Simulation summary

Task: estimate the PET-MAD-S 1.6 (machine-learned potential) result for hexagonal ZnSe (-1.5% biaxial strain in the (0001) plane).
Answer: average volume per atom 22.3 Å³/atom
Experiment gives unstrained ZnSe (P63mc) a volume of 22.39 Å³/atom (diffraction).

Q: What does PET-OMat-S (machine-learned potential) give for Hf2Ti5N7 in C2/m (C2/m order with 52% unlike pairs)?
A: The average volume per atom is 10.3 Å³/atom.